Calculated properties

When Ga2Al6P6BiSb [Cm] is calculated with PBEsol, the volume is 23 Å3/atom.
When KPb2C2O6F (P63/mmc) is measured, the volume is 14.12 Å³/atom (296 K, diffraction). When KPb2C2O6F [P63/mmc] is calculated with HSE06+D3, the volume is 14 Å3/atom.
When GaBP<sub>2</sub> [P3m1] is calculated with r²SCAN, the volume is 16 Å3/atom.
When Pd3CuGa2 [P4/mmm] is calculated with MACE-MPA-0 (machine-learned potential), the volume is 15 Å3/atom.
When Sc<sub>5</sub>CN<sub>4</sub> [I4/m] is calculated with r²SCAN, the volume is 12 Å3/atom.
When Ti<sub>2</sub>Cr<sub>2</sub>CuTe<sub>8</sub> [Imm2] is calculated with SevenNet-l3i5 (machine-learned potential), the volume is 27 Å3/atom.
When LaAuAl<sub>6</sub> [P4/mmm] is calculated with PBEsol, the volume is 20 Å3/atom.
We ran MACE-MPA-0 (machine-learned potential) on AgCu3 [P4/mmm] and found that its volume is 14 Å3/atom.
We ran PBEsol on BaNiSn [P2<sub>1</sub>3] and found that its volume is 27 Å3/atom.
When Ca<sub>2</sub>SCl<sub>2</sub> [R-3m] is calculated with rev-vdW-DF2, the volume is 26 Å3/atom.
When CaNiO3 [R-3c] is calculated with PBEsol, the volume is 10 Å3/atom.
When ordered In<sub>2</sub>Te<sub>0.5</sub>S<sub>0.5</sub> [C2/m] is calculated with BLYP, the volume is 36 Å3/atom.